Simulation summary

Experimentally, unstrained YAlO3 (P63/mmc) has a volume of 12.34 Å³/atom (diffraction). With DFT (r2SCAN), we obtain for rhombohedral yttrium orthoaluminate (#155) (uniaxial [1-100] strain of +1.2%) a mean atomic volume of 11 Å³/atom.